At the DFT-PBEsol level, Sr2HfTiO6 (P4/mmm) shows a shear modulus (Hill average) of 110.0 GPa, a Young's modulus (Hill average) of 274.1 GPa, an elastic constant C11 of 322.6 GPa, an elastic constant C12 of 129.1 GPa and an elastic constant C13 of 88.28 GPa.
According to MACE-MPA-0 (machine-learned potential), Al$_4$PN$_3$ (P-43m) has a shear modulus (Hill average) of 70.91 GPa, a Young's modulus (Hill average) of 184.2 GPa, an elastic constant C11 of 207.6 GPa, an elastic constant C12 of 125.2 GPa, an elastic constant C44 of 102.0 GPa and a Poisson's ratio (Hill average) of 0.299.
According to EAM (force field), Fe$_3$CoNi$_3$ intermetallic (Cm) has a shear modulus (Hill average) of 51.93 GPa, a Young's modulus (Hill average) of 139.3 GPa, a Poisson's ratio (Hill average) of 0.341, a longitudinal speed of sound in a polycrystal of 5.036 km/s, a transverse speed of sound in a polycrystal of 2.471 km/s and an elastic Debye temperature of 369.0 K.
According to SevenNet-l3i5 (machine-learned potential), LaYHf$_2$O$_7$ (lanthanum yttrium hafnium oxide) (Imma) has a shear modulus (Hill average) of 88.28 GPa, a Young's modulus (Hill average) of 225.1 GPa, a Poisson's ratio (Hill average) of 0.275, a longitudinal speed of sound in a polycrystal of 6.108 km/s, a transverse speed of sound in a polycrystal of 3.404 km/s and an elastic Debye temperature of 470.4 K.
According to SevenNet-l3i5 (machine-learned potential), BaSrRu$_2$O$_6$ (barium strontium ruthenium oxide) (Amm2) has a shear modulus (Hill average) of 61.82 GPa and a Young's modulus (Hill average) of 161.3 GPa.
At the rigid-ion Morse (force field) level, ZrGe$_2$SiO$_8$ (Pmmm) shows a shear modulus (Hill average) of 129.1 GPa and a Young's modulus (Hill average) of 336.3 GPa.
According to PET-OMat-S (machine-learned potential), TaSiC$_2$ (P-4m2) has a shear modulus (Hill average) of 57.13 GPa, a Young's modulus (Hill average) of 155.7 GPa, an elastic constant C11 of 310.9 GPa, an elastic constant C12 of 83.51 GPa, an elastic constant C13 of 152.1 GPa and an elastic constant C33 of 311.7 GPa.
At the DFT-PBE level, InSc3O6 (R-3) shows a shear modulus (Hill average) of 73.27 GPa, a Young's modulus (Hill average) of 191.9 GPa, an elastic constant C11 of 289.3 GPa, an elastic constant C12 of 143.5 GPa and an elastic constant C13 of 107.2 GPa.
According to MACE-MPA-0+D3(BJ) (machine-learned potential), Mg3Zn2O5 (R-3m) has a shear modulus (Hill average) of 92.36 GPa, a Young's modulus (Hill average) of 234.4 GPa, an elastic constant C11 of 309.9 GPa, an elastic constant C12 of 103.2 GPa, an elastic constant C13 of 94.04 GPa and an elastic constant C33 of 319.0 GPa.
At the DFT (LDA) level, cubic BaPbO$_3$ shows a shear modulus (Hill average) of 71.90 GPa, a Young's modulus (Hill average) of 181.8 GPa, an elastic constant C11 of 253.8 GPa, an elastic constant C12 of 65.86 GPa, an elastic constant C44 of 60.05 GPa and a Poisson's ratio (Hill average) of 0.264.
According to MACE-MPA-0 (machine-learned potential), WPbO4 (Pnna) has a shear modulus (Hill average) of 29.79 GPa, a Young's modulus (Hill average) of 76.26 GPa, a highest zone-centre vibration of the computed cell of 930.3 cm⁻¹, a Poisson's ratio (Hill average) of 0.280, a longitudinal speed of sound in a polycrystal of 3.404 km/s and a transverse speed of sound in a polycrystal of 1.881 km/s.
According to PET-OMat-S (machine-learned potential), ZrNb3Mo2C3 (P3m1) has a shear modulus (Hill average) of 80.35 GPa, a Young's modulus (Hill average) of 212.8 GPa, an elastic constant C11 of 364.1 GPa, an elastic constant C12 of 110.3 GPa, an elastic constant C13 of 128.7 GPa and an elastic constant C33 of 354.1 GPa.
At the SevenNet-l3i5 (machine-learned potential) level, ScInN2 (C2/m) shows a shear modulus (Hill average) of 87.51 GPa and a Young's modulus (Hill average) of 225.7 GPa.
According to PET-MAD-S 1.6+D3(BJ) (machine-learned potential), In2Ga2Se3Te (P3m1) has a shear modulus (Hill average) of 16.55 GPa, a Young's modulus (Hill average) of 41.79 GPa, an elastic constant C11 of 74.10 GPa, an elastic constant C12 of 21.91 GPa, an elastic constant C13 of 10.95 GPa and an elastic constant C33 of 41.59 GPa.
According to DFT-PBE, MnFeCo$_6$ intermetallic (Fm-3m) has a shear modulus (Hill average) of 79.45 GPa, a Young's modulus (Hill average) of 200.9 GPa, an elastic constant C11 of 196.4 GPa, an elastic constant C12 of 115.2 GPa, an elastic constant C44 of 124.2 GPa and a largest spin moment on one atom of 2.615 μB.
At the PET-MAD-S 1.6 (machine-learned potential) level, Cs$_2$TiF$_6$ (cesium titanium fluoride) (P-3m1) (in the unit cell of Tl$_2$TiF$_6$) shows a shear modulus (Hill average) of 25.31 GPa, a Young's modulus (Hill average) of 66.22 GPa, an elastic constant C11 of 96.65 GPa, an elastic constant C12 of 49.77 GPa, an elastic constant C13 of 39.41 GPa and an elastic constant C33 of 75.16 GPa.
According to PET-OMat-S (machine-learned potential), Cs$_2$Pb$_2$Cl$_5$Br (Cmmm) has a shear modulus (Hill average) of 7.53 GPa, a Young's modulus (Hill average) of 20.13 GPa, a Poisson's ratio (Hill average) of 0.337, a longitudinal speed of sound in a polycrystal of 2.761 km/s, a transverse speed of sound in a polycrystal of 1.368 km/s and an elastic Debye temperature of 135.2 K.
At the MACE-MPA-0 (machine-learned potential) level, NbZrSi$_2$O$_8$ (I-4) shows a shear modulus (Hill average) of 99.19 GPa, a Young's modulus (Hill average) of 258.6 GPa, an elastic constant C11 of 397.1 GPa, an elastic constant C12 of 162.5 GPa, an elastic constant C13 of 145.4 GPa and an elastic constant C33 of 299.3 GPa.
At the DFT-PBEsol level, Ga4InN5 (R-3m) shows a shear modulus (Hill average) of 133.8 GPa, a Young's modulus (Hill average) of 333.2 GPa, an elastic constant C11 of 422.5 GPa, an elastic constant C12 of 134.9 GPa and an elastic constant C13 of 92.11 GPa.
According to DFT-PBE, cubic SrTiO3 (Pm-3m) has a shear modulus (Hill average) of 108.8 GPa, a Young's modulus (Hill average) of 269.1 GPa, an elastic constant C11 of 315.5 GPa, an elastic constant C12 of 98.44 GPa and an elastic constant C44 of 108.9 GPa. In experiments on it, the shear modulus is 115 GPa, the Young's modulus is 285 GPa, the C11 is 315.6 GPa (single crystal, 300 K), the C12 is 105 GPa (cubic) and the C44 is 122 GPa (cubic perovskite, single crystal, 300 K, resonant ultrasound spectroscopy).
At the PBEsol+U level, TaSbO$_5$ (Amm2) shows a shear modulus (Hill average) of 55.93 GPa, a Young's modulus (Hill average) of 152.2 GPa, a highest zone-centre vibration of the computed cell of 973.8 cm⁻¹, a Poisson's ratio (Hill average) of 0.360, a longitudinal speed of sound in a polycrystal of 6.310 km/s and a transverse speed of sound in a polycrystal of 2.948 km/s.
According to PET-OMat-S (machine-learned potential), rock-salt PbSe (Fm-3m) has a shear modulus (Hill average) of 22.47 GPa, a Young's modulus (Hill average) of 57.32 GPa, an elastic constant C11 of 105.9 GPa, an elastic constant C12 of 10.79 GPa, an elastic constant C44 of 12.88 GPa and a Poisson's ratio (Hill average) of 0.275. When it is measured, the shear modulus is 25.4 GPa, the Young's modulus is 65.2 GPa (rock salt, ultrasonic sound velocity), the C11 is 117.8 GPa (cubic, single crystal, 298 K), the C12 is 19.7 GPa (rock salt, 77.4 K), the C44 is 16.42 GPa (rock salt, 195.8 K) and the Poisson's ratio is 0.28.
At the GFN1-xTB (tight binding) level, GeSi$_7$ (Pm) shows a shear modulus (Hill average) of 43.25 GPa and a Young's modulus (Hill average) of 110.3 GPa.
According to PET-OMat-S (machine-learned potential), Ag$_3$Cl$_2$Br (Immm) has a shear modulus (Hill average) of 7.94 GPa, a Young's modulus (Hill average) of 22.36 GPa, a Poisson's ratio (Hill average) of 0.408, a longitudinal speed of sound in a polycrystal of 2.985 km/s, a transverse speed of sound in a polycrystal of 1.179 km/s and an elastic Debye temperature of 139.9 K.